First-principles data

Task: estimate the PBEsol result for SnAu2GeP4 [I-42m, #121].
Answer: formation energy -0.01 eV/atom

Q: What does r2SCAN give for NbWRu2Ni2 [Imm2, #44]?
A: The formation energy is 0.02 eV/atom.

Q: What does HSE06+D3(BJ) give for Hf2N2BrI [Pmm2, #25]?
A: The formation energy is -1.90 eV/atom.

Q: What does HSE06 give for RuSi [Fm-3m] (remark: doubtful: it includes the strain energy of another functional's geometry)?
A: The formation energy is -0.06 eV/atom.
Measurements on RuSi (phase not stated) find a formation enthalpy of -67 kJ/mol (298 K).

Q: What does LDA give for Sc2O3 (scandium(III) oxide) [R-3c, #167]?
A: The formation energy is -3.92 eV/atom.
Measurements on Sc2O3 (cubic, Ia-3) find a formation enthalpy of -1909 kJ/mol.

Q: What does AM05 give for Sr2ZnN2O8 [C2/m, #12] (remark: doubtful: it includes the strain energy of another functional's geometry)?
A: The formation energy is -1.36 eV/atom.

Q: What does r2SCAN give for PbCO3 [Pmmn]?
A: The formation energy is -1.44 eV/atom.
Experiment gives PbCO3 (cerussite, Pnma) a formation enthalpy of -699.2 kJ/mol (298.15 K).

Q: What does rev-vdW-DF2 give for CoNiCuAl [P4mm] (remark: doubtful: it includes the strain energy of another functional's geometry)?
A: The formation energy is -0.13 eV/atom.

Task: estimate the r2SCAN result for KGaBiH [P3m1, #156].
Answer: formation energy -0.34 eV/atom

Q: What does SCAN give for VB2 [R-3m] (remark: doubtful: it includes the strain energy of another functional's geometry)?
A: The formation energy is -0.65 eV/atom.
Experimentally, VB2 (hexagonal, P6/mmm) has a formation enthalpy of -203.9 kJ/mol.

Task: estimate the PBEsol result for Cu12Zn3Sn [P4/mmm, #123].
Answer: formation energy -0.04 eV/atom

Task: estimate the HSE06 result for InYSe2 [Cmme, #67] (remark: doubtful: it includes the strain energy of another functional's geometry).
Answer: formation energy -1.26 eV/atom

Task: estimate the rev-vdW-DF2 result for TiS2 [C2/m].
Answer: formation energy -1.28 eV/atom
Experiment gives TiS2 (P-3m1) a formation enthalpy of -407 kJ/mol, or -1.406 eV/atom (powder, thermochemical tables of Kubaschewski et al.).

Task: estimate the PET-OMat-S (machine-learned potential) result for TaAg3 [P-6m2, #187].
Answer: formation energy 0.17 eV/atom

Task: estimate the LDA result for Pd2Si3Ge [Pn-3m, #224] (remark: doubtful: it includes the strain energy of another functional's geometry).
Answer: formation energy -0.26 eV/atom

Task: estimate the LDA result for W4GaTe4Se4 [F-43m, #216] (remark: doubtful: it includes the strain energy of another functional's geometry).
Answer: formation energy -0.33 eV/atom

Task: estimate the SevenNet-0+D3(BJ) (machine-learned potential) result for ZrGeO4 (zirconium germanate) [C2/m, #12].
Answer: formation energy -2.50 eV/atom

Task: estimate the r2SCAN+rVV10 result for SnZrSe3Te [Pm, #6].
Answer: formation energy -0.85 eV/atom

Task: estimate the SCAN result for BaSr2MgSb2O [I4mm, #107] (remark: doubtful: it includes the strain energy of another functional's geometry).
Answer: formation energy -1.48 eV/atom

Task: estimate the MACE-MPA-0+D3(BJ) (machine-learned potential) result for Ba2Ca2Zn2AsPBi2 [Cm, #8].
Answer: formation energy -0.86 eV/atom

Q: What does LDA give for Cd4SSe3 [Pmm2] (remark: doubtful: it includes the strain energy of another functional's geometry)?
A: The formation energy is -0.55 eV/atom.

Q: What does r2SCAN give for CaCo2Ge2 [I4/mmm, #139]?
A: The formation energy is -0.41 eV/atom.

Q: What does MACE-MPA-0 (machine-learned potential) give for Sc3Pt2Ag [P4/mmm, #123]?
A: The formation energy is -0.93 eV/atom.

Task: estimate the HSE06 result for Ba3LaZn4 [P4/mmm] (remark: doubtful: it includes the strain energy of another functional's geometry).
Answer: formation energy -0.17 eV/atom